Within r²SCAN, cubic Fe3 V1 (space group Pm-3n) (remark: doubtful) is found to have a density of 7.385 g/cm³, a mean distance to the nearest neighbour of 2.375 Å, a lattice constant a of 4.614 Å and a mean distance from the V site to its 12 nearest neighbours of 2.579 Å.

Within r²SCAN, Nb3Si5C8 (space group P3m1) (-1.2% uniaxial strain along [1-100]) is found to have a volume of 11.8 Å³ per atom.

Within LDA, rhombohedral UCdO4 is found to have a calculated band gap of 1.98 eV.

trigonal Ag1 Al4 Cu2 Ir1 (space group P3m1) was studied in LDA (remark: doubtful: it includes the strain energy of another functional's geometry), where its energy of formation equals -0.37 eV per atom.

triclinic C10H6Cl2N2S2 (space group P-1) (pressurized to 2 GPa) was studied in rVV10, where its volume equals 11.1 Å³ per atom. Experimentally, C10H6Cl2N2S2 (P-1) at ambient pressure has a volume of 12.72 Å³/atom (153 K, diffraction).

Within EAM (force field), orthorhombic Au3 Cu1 (space group Pmmn) (under biaxial strain of +0.8% in the (001) plane) is found to have an energy relative to the unstrained cell of 0.777 meV/atom and a mean in-plane stress, positive in tension of 1.044 GPa.

Within r²SCAN, Pb4SnSe5 (space group R-3m) (at 4.5 GPa) is found to have a volume of 27.0 Å³ per atom.

Within PBEsol, tetragonal ordered Cs0.5Rb0.5HCl2 (space group I422) is found to have a lowest optical phonon at the zone centre (negative if imaginary) of 37.13 cm⁻¹.

Within PET-MAD-S 1.6 (machine-learned potential), hexagonal Ag3 Al1 B8 (space group P6/mmm) is found to have a lowest optical phonon at the zone centre (negative if imaginary) of -72.34 cm⁻¹.

Within HSE12s, rhombohedral Cu3 Se2 (space group R32) (under biaxial strain of +2.4% in the (0001) plane) is found to have a calculated band gap of 0.00 eV.

Within PBEsol+SOC, tetragonal Mg1 Mn1 Se2 (space group P-4m2) (under biaxial strain of +1% in the (001) plane) is found to have a net moment of 1.25 μB per atom.

orthorhombic ordered Ba0.25Sr0.75O2 (space group Pmm2) was studied in GW (G₀W₀@PBEsol), where its calculated band gap equals 4.80 eV.

Cs2MnF4 (space group Fmmm) was studied in HSE06, where its largest spin moment on one atom equals 4.626 μB.

orthorhombic Ge2 H6 O2 S1 (space group Cmcm) (-2.25% [010] uniaxial strain) was studied in GW (G₀W₀@HSE06), where its calculated smallest direct gap equals 5.764 eV.

rhombohedral Ir1 La6 O12 (space group R-3) was studied in LDA, where its energy of formation equals -3.21 eV per atom.

CrBrI2 (space group Cmcm) was studied in r²SCAN+rVV10 (remark: not the ground state), where its energy of formation equals -1.03 eV per atom.